DFT results

[GFN1-xTB (tight binding)] Co₂NiSi₆ [P3̄m1], -1% biaxial strain in the (0001) plane: energy difference ΔE with respect to the unstrained lattice = 1.899 meV atom⁻¹, mean in-plane stress σ∥ (positive = tensile) = -2.373 GPa
[rev-vdW-DF2] MoSeTe [Pm]: lattice parameter a = 5.910 angstrom, unit-cell parameter b = 3.417 angstrom, c-axis length = 13.65 angstrom, ρ = 7.288 g cm⁻³, mean nearest-neighbor separation = 2.606 angstrom, lattice angle β of the conventional cell = 90.81 degrees
[PBE] LiScCoH₅ [P4/nmm]: bulk modulus K = 50 GPa
[MACE-MPA-0 (machine-learned potential)] InGa₃N₄ [P3m1], -1.6% uniaxial strain along [0001]: V/N = 12.5 Å3/atom
[PBE] Ga₂AlAs₂Sb [Cm], -1.5% uniaxial strain along [001]: lattice parameter a = 13.84 angstrom, unit-cell parameter b = 4.194 angstrom, c-axis length = 5.799 angstrom, ρ = 4.758 g cm⁻³, mean nearest-neighbor separation = 2.511 angstrom, shortest Ga nearest-neighbour distance = 2.492 angstrom
[PBEsol] YGaAl₂N₄ [C2/m], -1% uniaxial strain along [100]: V/N = 10.1 Å3/atom
[PET-MAD-S 1.6 (machine-learned potential)] Au₃Sn [P6̄m2], at 7.5 GPa: V/N = 18.4 Å3/atom
[PBEsol] Li₃In [I4/mmm]: density of states N(E) averaged over approximately EF ± 0.2 eV = 0.378 states/eV per atom, mean Fermi speed = 7.350 10⁵ m/s
[PBE] high-temperature clinoenstatite (MgSiO3) [C2/c], -1% biaxial strain in the (010) plane (remark: doubtful): hole conductivity effective mass (directional harmonic mean) = 2.886 mₑ
[PBE] Sm₃Fe₆Ge₂ [Im3̄m]: formation enthalpy = -0.20 eV/atom
[PBE] W₂NbMoGe₂Si₆ [Pm], +2% biaxial strain in the (001) plane, other dimensions held: density of states N(E) averaged over approximately EF ± 0.4 eV = 0.243 states/eV per atom
[r2SCAN] SnSi3O8 [Immm]: hole conductivity effective mass (directional harmonic mean) = 1.351 mₑ
[PBE+D3(BJ)] As4S3Te3 [C2/m]: V/N = 23.6 Å3/atom
[r2SCAN] NaCoTiO₄ [Pnma]: maximum local spin moment = 0.000 Bohr magnetons
[PBEsol] Sn₂HfZrO₆ [P4/mmm] (remark: doubtful): conduction-band effective mass = 0.24 mₑ
[PBEsol] MnFe₅Co [Cm]: net spin moment = 2.11 μ_B/atom
[Buckingham (force field)] anatase titanium dioxide [I4₁/amd], -1% biaxial strain in the (110) plane: energy difference ΔE with respect to the unstrained lattice = 1.454 meV atom⁻¹, mean in-plane stress σ∥ (positive = tensile) = -2.072 GPa
[PBE] yttrium phosphide [Fm3̄m]: bulk modulus K = 86 GPa
[PBE] Sc2In2YN5 [R3m]: conduction-band effective mass = 0.37 mₑ
[PET-OMat-S+D3(BJ) (machine-learned potential)] HfMoO5 [Pm], +3% biaxial strain in the (001) plane, other dimensions held: energy difference ΔE with respect to the unstrained lattice = 23.29 meV atom⁻¹, mean in-plane stress σ∥ (positive = tensile) = 8.460 GPa
[PBEsol] MgZnHg₆SeSTe₆ [R3m], -0.75% biaxial strain in the (0001) plane: V/N = 31.2 Å3/atom
[PBE+U] Li₂MoNi₃O₈ [P6₃mc]: formation enthalpy = -1.62 eV/atom
[PBE+D3(BJ)] AlScO3 [P3m1] (remark: without LO-TO splitting): highest Γ-point phonon frequency = 790 cm-1
[rSCAN] WC-type chromium monocarbide, -2% biaxial strain in the (0001) plane: density of states N(E) averaged over approximately EF ± 0.2 eV = 0.276 states/eV per atom, mean Fermi speed = 4.069 10⁵ m/s, energy difference ΔE with respect to the unstrained lattice = 15.84 meV atom⁻¹, mean in-plane stress σ∥ (positive = tensile) = -15.48 GPa
[rev-vdW-DF2] Sn₆C₅Ge [P3m1]: formation enthalpy = 0.76 eV/atom
[PBEsol] Rb₂Zn₃GeAs₄ [C222], +2% biaxial strain in the (001) plane: lattice parameter a = 5.871 angstrom, unit-cell parameter b = 14.85 angstrom, c-axis length = 5.654 angstrom, ρ = 4.982 g cm⁻³, mean nearest-neighbor separation = 2.732 angstrom, shortest Zn nearest-neighbour distance = 2.550 angstrom
[PBE+D3(BJ)] AlIn₃N₂As₂ [Pm], -1.5% uniaxial strain along [100]: V/N = 19.1 Å3/atom
[PBEsol] CaCdS₂O₈ [Amm2], -1.2% uniaxial strain along [100]: V/N = 12.3 Å3/atom
[LDA] InGaN₂ [R3m]: computed direct band gap = 0.268 eV [lab value: In0.5Ga0.5N (alloy, wurtzite, P63mc): band gap = 1.75 eV (film, 295 K, optical absorption)]
[LDA] L12 Pd3Fe [Pm-3m]: net spin moment = 1.04 μ_B/atom [lab value: saturation moment per atom = 1.09 μB (Cu3Au type, 0 K, ordered state)]
[PET-MAD-S 1.6 (machine-learned potential)] Cs₄ZnCl₆ [Im3̄m]: V/N = 41.9 Å3/atom
[r2SCAN] HfTi₅N₆ [P1̄], +1.2% biaxial strain in the (100) plane: longest center-to-vertex distance in the Hf coordination polyhedron = 2.199 angstrom, out-of-plane strain ε⊥ for the (100) orientation = -0.574 %